Simulation summary

diamond cubic Si (Fd-3m) / r²SCAN / calculated band gap E$_{g}$ 0.8 eV; vs lab value: band gap = 1.12 eV (diamond structure)
rhombohedral AgBiPI(11$\bar{2}$0) (R3m, no. 160), 8.1 Å slab / HSE / calculated band gap E$_{g}$ 1.2 eV
Rh(111), 6.6 Å slab / GGA-PBEsol / calculated band gap E$_{g}$ 0.0 eV; vs lab value: bulk Rh (Fm-3m): band gap = 0 eV (a metal, no gap)
SbN, 2D form / HSE / calculated band gap E$_{g}$ 2.6 eV
trigonal Ga$_{3}$Al$_{2}$InN$_{6}$ (P31m, no. 157) / GGA-PBEsol / calculated band gap E$_{g}$ 2.1 eV
monoclinic SnGeSiN$_{4}$(010) (P2$_{1}$/m, no. 11), 7.8 Å slab / DFT-LDA / calculated band gap E$_{g}$ 0.2 eV
rhombohedral V$_{2}$CO (R$\bar{3}$m, no. 166) / DFT-LDA / calculated band gap E$_{g}$ 0.0 eV
cubic LiZnP(110) (F$\bar{4}$3m, no. 216), 10.2 Å slab / PBE0@PBE / calculated band gap E$_{g}$ 2.6 eV; vs lab value: bulk LiZnP (half-Heusler, F-43m): band gap = 2.04 eV
ordered GeS$_{0.25}$Te$_{0.625}$Se$_{0.125}$, 2D form / revTPSS / calculated band gap E$_{g}$ 0.7 eV
orthorhombic ordered Zr$_{0.5}$Ti$_{0.5}$Si$_{2}$ (Pmmn, no. 59) / DFT-LDA / calculated band gap E$_{g}$ 0.0 eV
orthorhombic HfO$_{2}$(001) (Pbca, no. 61), 10.1 Å slab / PBE0@PBE / calculated band gap E$_{g}$ 6.2 eV; vs lab value: bulk HfO2 (phase not stated): band gap = 5.8 eV (approximate value)
rhombohedral Zr$_{2}$Ta$_{3}$(0001) (R$\bar{3}$m, no. 166), 9.8 Å slab / GGA-PBEsol / calculated band gap E$_{g}$ 0.0 eV
GaAlN2 (P3m1), (11-20) surface, 6.3 Å film / GGA-PBE / calculated band gap E$_{g}$ 2.3 eV
Zn3S2Se (Cm) / DFT-LDA / calculated band gap E$_{g}$ 1.6 eV
rock-salt CsCl (Fm-3m), (001) surface, 3.4 Å film / HSE06@PBE / calculated band gap E$_{g}$ 5.6 eV; vs lab value: bulk CsCl (CsCl type, Pm-3m): band gap = 8.3 eV (mostly low-temperature values)
monoclinic Sn$_{2}$GeN$_{4}$ (P2$_{1}$/m, no. 11) / HSE06+D3(BJ)-ATM / calculated band gap E$_{g}$ 1.9 eV